We ran r2SCAN+D3(BJ) on monoclinic C₆H₆N₂OS₂ [#4] (at a pressure of 2 GPa) and found that its a is 8.771 Å, its cell parameter along the b axis is 4.510 Å, its c lattice constant is 9.743 Å, its calculated density is 1.805 g/cm3, its ⟨d_NN⟩ is 1.212 Å and its shortest H nearest-neighbour distance is 1.012 Å.
Measurements on ScSb (Fm-3m) find a volume of 24.87 Å³/atom (diffraction). We ran MS1 on rock-salt ScSb [Fm-3m] and found that its average volume per atom is 25.4 Å³ per atom.
We ran RPA@r2SCAN on trigonal Rh₂In₃ [#164] and found that its formation energy from the elements is -0.42 eV per atom.
When trigonal selenium [#152] is calculated with DFT-LDA (remark: doubtful: it relaxed to a cell whose proportions differ from the given one's by over 8%), the lowest q = 0 optical phonon frequency ν_opt (minus sign if imaginary) is 134.8 1/cm.
When Co5CuAg6 [Cmmm] is calculated with GGA-PBEsol, the compression modulus is 145 GPa.
When rhombohedral Ti₂Al₃Ru₃ [#166] is calculated with r2SCAN meta-GGA, the average volume per atom is 14.7 Å³ per atom.
When tetragonal Sr₃Cu₂Fe₂O₅S₂ [#139] ((001) plane strained biaxially by +1%) is calculated with GGA-PBEsol, the magnetic moment per atom is 0.53 μB per atom.
In the lab, InSb (F-43m) shows a volume of 33.85 Å³/atom (diffraction). We ran r2SCAN meta-GGA on wurtzite indium antimonide [#186] and found that its average volume per atom is 35.3 Å³ per atom.
We ran r2SCAN meta-GGA on cubic ordered Ti₀.₀₆₂₅Zr₀.₉₃₇₅ [#221] and found that its calculated density is 6.489 g/cm3, its ⟨d_NN⟩ is 3.037 Å, its a is 7.130 Å and its average distance from the Zr site to its 8 nearest neighbors is 3.095 Å.
When orthorhombic HfNiSi₂ [#63] is calculated with r2SCAN meta-GGA, the density of electronic states g(E) within roughly 0.2 eV on either side of the Fermi level is 0.176 states/eV per atom, the polycrystalline shear modulus in the Voigt-Reuss-Hill approximation is 83.35 GPa, the polycrystalline Young's modulus (Hill) is 215.7 GPa, the VRH Poisson's ratio is 0.294, the polycrystalline longitudinal sound velocity is 5.782 km s⁻¹ and the transverse sound velocity v_t of the polycrystalline aggregate is 3.122 km s⁻¹.
We ran HSE06 hybrid DFT on trigonal Hf₂C [#164] (in the Ta₂C lattice) and found that its density of electronic states g(E) within roughly 0.2 eV on either side of the Fermi level is 0.360 states/eV per atom, its mean magnitude of the group velocity on the Fermi surface is 4.574 10⁵ m/s, its polycrystalline shear modulus in the Voigt-Reuss-Hill approximation is 112.8 GPa, its polycrystalline Young's modulus (Hill) is 296.6 GPa, its C11 is 519.2 GPa and its C12 is 120.6 GPa.
When hexagonal Zn₄AlGaO₇ [#194] is calculated with r2SCAN meta-GGA, the a is 3.165 Å, the c lattice constant is 33.01 Å, the calculated density is 5.454 g/cm3, the ⟨d_NN⟩ is 1.946 Å, the shortest Zn nearest-neighbour distance is 1.957 Å and the longest Zn bond length in the first coordination shell is 1.976 Å.
We ran r2SCAN meta-GGA on a two-dimensional (2D) nanosheet of arsenic triselenide (biaxial strain ε_∥ = +1.2%) and found that its E_strain is 1.466 meV per atom and its mean in-plane 2D stress (positive = tensile) is 0.569 N/m.
When orthorhombic BaSnBi₂ [#63] (ε_biax = +3% in the (100) plane, all other strains zero) is calculated with GGA-PBEsol, the density of electronic states g(E) within roughly 0.2 eV on either side of the Fermi level is 0.472 states/eV per atom, the E_strain is 14.63 meV per atom and the average in-plane normal stress (+ tensile, − compressive) is 2.300 GPa.
When monoclinic K₂SnSeTe [#11] is calculated with r2SCAN50, the theoretical band gap is 3.08 eV.
We ran GGA-PBEsol on Y2GaAlN4 [C2/m] and found that its harmonic average of the effective mass of holes over crystal directions is 0.521 m₀.
When monoclinic WNb₃S₇Te [#6] is calculated with r2SCAN+rVV10, the shortest W nearest-neighbour distance is 2.397 Å and the longest W bond length in the first coordination shell is 2.425 Å.
We ran r2SCAN meta-GGA on orthorhombic Ge₃NbO₈ [#65] and found that its average volume per atom is 9.6 Å³ per atom.
When ZrMo2O8 [C2/m] (-0.8% uniaxial strain along [001]) is calculated with rev-vdW-DF2, the harmonic average of the effective mass of holes over crystal directions is 2.316 m₀, the E_strain is 0.195 meV per atom and the uniaxial stress (+ tensile, − compressive) is -0.086 GPa.
We ran WC on monoclinic Nb₅Ag₃ [#12] and found that its formation energy from the elements is 0.30 eV per atom.
We ran AM05+U on NpI3 [P63/m] and found that its magnetic moment per atom is 1.00 μB per atom.
We ran r2SCAN+rVV10 on B2 IrAl [#221] and found that its average volume per atom is 13.4 Å³ per atom.
When orthorhombic Fe₂NiSn₃ [#65] is calculated with GGA-PBEsol, the lowest q = 0 optical phonon frequency ν_opt (minus sign if imaginary) is 86.48 1/cm.
We ran r2SCAN meta-GGA on cubic Mg₆GeO₈ [#225] ((001) plane strained biaxially by +1.6%) and found that its effective mass of electrons is 0.37 m₀.